Calculated properties

formula, space group, case, measured, theory, remark, result
CrRh₃O₆, Pc, -, -, r2SCAN meta-GGA, the magnetic order is undecided, highest magnetic moment on any atom 2.39 μB; saturation magnetisation μ_0M_s 0.34 T; E(lowest non-FM order) − E(FM) 0.0 meV per magnetic atom
YAg3S2Cl2, R-3m, -, -, r2SCAN meta-GGA, -, bulk modulus K 59 GPa
Mo₂Se₃S, P-6m2, temperature: 300, -, r²SCAN+rVV10, -, "maximum directional lattice thermal conductivity at room temperature from the Boltzmann transport equation with r2SCAN 57.58 W/(m·K); average lattice thermal conductivity κL at room temperature without isotope scattering (Boltzmann transport equation, r2SCAN) 43.68 W/(m·K); Γ_4ph/Γ_total of heat-carrying phonons at room temperature (r2SCAN, BTE) 1.5 %; Λ at κ_cum/κL = 0.5 (r2SCAN phonon BTE, 300 K) 139.9 nm; lattice thermal conductivity along the a axis at room temperature from the Boltzmann transport equation with r2SCAN 57.58 W/(m·K); phonon thermal conductivity along b at room temperature from r²SCAN Boltzmann transport calculations 57.58 W/(m·K)"
zinc germanium arsenide, Pmc2₁, -, ZnGeAs2 (I-42d): volume 22.40 Å³/atom (diffraction), r²SCAN+rVV10, -, mean atomic volume 22.3 Å^3/atom
Rb₃MgTiBr₉, P-31m, -, -, "r²SCAN with independent particles and HSE06's gap, at 589 nm", -, birefringence at 589 nm (if below the direct band gap) 0.014; refractive index n at 589 nm (below the direct band gap) 2.02
Ag₂Sn₂Si₃P₆, I-42m, -, -, r2SCAN meta-GGA, -, shear elastic modulus 37 GPa; Young's modulus of elasticity 92 GPa
Na₂Sn₂S₃, Cm, -, -, r²SCAN+rVV10, -, shear elastic modulus 16 GPa; Young's modulus of elasticity 40 GPa
AcMg₂Bi₂, P-3m1, (0001) surface, -, r²SCAN+rVV10, -, vacuum work function 3.06 eV
Ti₃W₄Si₄N₁₃, P-3m1, -, -, r2SCAN meta-GGA, -, E_f -1.17 eV atom⁻¹
trifluoramine oxide, P-3m1, -, -, r²SCAN+rVV10, -, E_f -0.59 eV atom⁻¹
CaTe, P63/mmc, -, "CaTe (B1, Fm-3m): formation enthalpy -263.6 kJ/mol (298.15 K)", r2SCAN meta-GGA, -, E_f -1.78 eV atom⁻¹
Rb11Ag3O5, C2/m, -, -, r²SCAN+rVV10, -, mean atomic volume 25.3 Å^3/atom